Calculated properties

Crystal  Space group  Theory  α$_{a}$ (300 K) [ppm/°C]  Linear thermal expansion coefficient α$_{b}$ at 300 K [ppm/°C]  c-axis CTE at 300 K [ppm/°C]  experiment
tetragonal Ca$_{5}$Si$_{3}$  I4/mcm  r2SCAN meta-GGA  14.8  14.8  12.6  -
delafossite CuGaO$_{2}$  -  r2SCAN meta-GGA  8.9  8.9  2.7  -
orthorhombic Ru$_{7}$IrO$_{16}$  Immm  r2SCAN meta-GGA  6.5  6.6  -0.4  -
SmIr2Si2  I4/mmm  r2SCAN meta-GGA  6.3  6.3  8.5  -
YAl7N8  Cm  r2SCAN meta-GGA  2.9  3.5  3.4  -
stannite Cu2CdSnSe4  I-42m  r2SCAN meta-GGA  10.1  10.1  7.6  -
Ni3Sn4  C2/m  r2SCAN meta-GGA  15.0  12.8  12.3  linear thermal expansion coefficient 13.7 10⁻⁶/K (monoclinic), linear thermal expansion coefficient 13.7 10⁻⁶/K (298 K)
BaY2O4  Pnma  r2SCAN meta-GGA  11.9  8.4  8.4  linear thermal expansion coefficient 10.8 10⁻⁶/K (polycrystal, 88% dense, 300 to 1000 K, dilatometry)
MAB phase Mn2AlB2  Cmmm  r2SCAN meta-GGA  7.6  8.1  21.0  -
V5Sb4  I4/m  r2SCAN meta-GGA  7.7  7.7  18.7  -
δ′-Ti$_{2}$N  I4$_{1}$/amd  r2SCAN meta-GGA  4.8  4.8  5.6  -
orthorhombic CoGe$_{2}$  Cmce  r2SCAN meta-GGA  15.5  11.4  11.1  -
trigonal Ag$_{3}$O  P$\bar{3}$1m  r2SCAN meta-GGA  22.0  22.0  3.6  -
chalcopyrite CuBS$_{2}$  -  r2SCAN meta-GGA  12.7  12.7  0.3  -
tetragonal Ho$_{2}$Cu$_{2}$In  P4/mbm  r2SCAN meta-GGA  12.5  12.5  15.4  -
hexagonal MgMoN$_{2}$  P6$_{3}$/mmc  r2SCAN meta-GGA  5.3  5.3  6.1  -
tetragonal Ag$_{2}$HgGeS$_{4}$  I$\bar{4}$2m  r2SCAN meta-GGA  3.5  3.5  7.7  -
orthorhombic HfTi$_{2}$N  Cmmm  r2SCAN meta-GGA  5.9  7.5  4.3  -
HfMn6Ge6  P6/mmm  r2SCAN meta-GGA  13.8  13.8  9.1  -
orthorhombic Ru$_{3}$IrO$_{8}$  Immm  r2SCAN meta-GGA  1.1  6.0  6.4  -
NbBO4  I41/amd  r2SCAN meta-GGA  3.6  3.6  2.9  -
fergusonite GdNbO$_{4}$  -  r2SCAN meta-GGA  37.0  13.0  21.0  -
trigonal MgHgS$_{2}$  P3m1  r2SCAN meta-GGA  5.2  5.2  3.0  -
delta-Ni$_{2}$Al$_{3}$  -  r2SCAN meta-GGA  10.6  10.6  8.0  -
chalcopyrite BeSnAs2  I-42d  r2SCAN meta-GGA  6.0  6.0  7.4  -
tetragonal GaO  P4$_{1}$2$_{1}$2  r2SCAN meta-GGA  -0.8  -0.8  1.7  -
hexagonal Sc$_{5}$Ge$_{3}$  P6$_{3}$/mcm  r2SCAN meta-GGA  8.7  8.7  14.8  -
chalcopyrite MgGeAs$_{2}$  -  r2SCAN meta-GGA  7.5  7.5  1.7  -
tetragonal Y$_{2}$Ge$_{2}$O$_{7}$  -  r2SCAN meta-GGA  4.7  4.7  2.9  -
tetragonal BaZnAsF  P4/nmm  r2SCAN meta-GGA  17.1  17.1  14.7  -
monoclinic Sr$_{3}$NiScO$_{6}$  C2/c  r²SCAN+U  15.0  15.3  5.4  -
orthorhombic AgCu$_{2}$PS$_{4}$  Pmn2$_{1}$  r2SCAN meta-GGA  20.0  9.0  9.1  -